Simulation summary

According to PBE, zinc germanium nitride (ZnGeN$_{2}$) [R-3m, rhombohedral] has a volume of 9.9 Å^3/atom. Experimentally, ZnGeN2 (Pna21) has a volume of 11.40 Å³/atom (diffraction).
According to r2SCAN, Ca3NSb [Pm-3m] (-3% biaxial strain in the (111) plane, other dimensions held) has a theoretical minimum direct band gap of 0.568 eV.
At the GW (G₀W₀@PBE) level, vacancy-ordered double perovskite rubidium hexachlorostannate shows a theoretical bandgap of 5.08 eV. Experimentally, it has an optical gap of 4.42 eV (powder, diffuse reflectance).
At the MACE-MPA-0 (machine-learned potential) level, antifluorite magnesium stannide (under an applied pressure of 2 GPa) shows a frequency of the lowest Γ-point optical mode (negative values denote imaginary frequencies) of 203.4 cm^-1.
According to SevenNet-0 (machine-learned potential), TaTiMo [I4mm] (remark: without LO-TO splitting) has a highest phonon wavenumber at q = 0 (without LO–TO splitting) of 200 cm^-1.
According to revPBE, hcp Hf [P63/mmc] (+1.5% shear strain between [0001] and [11-20]) has a N(E) within ~0.2 eV of E$_{F}$ of 0.783 states/eV per atom, an avg. Fermi velocity v$_{F}$ of 4.019 10⁵ m/s, an orientationally averaged unscreened plasma frequency of 4.114 eV, a ρ$_{0λ}$ averaged over transport directions of 14.12 10⁻¹⁶ Ω m², an energy difference ΔE with respect to the unstrained lattice of 0.924 meV atom⁻¹ and a shearing stress of 0.851 GPa.
According to PBE, Mo1 N2 Zr1 [P-6m2, hexagonal] has a theoretical bandgap of 0.00 eV.
At the SCAN level, rock salt niobium monocarbide shows a formation energy from the elements of -0.65 eV atom⁻¹. In experiments on it, the formation enthalpy is -33.6 kcal/mol (cubic).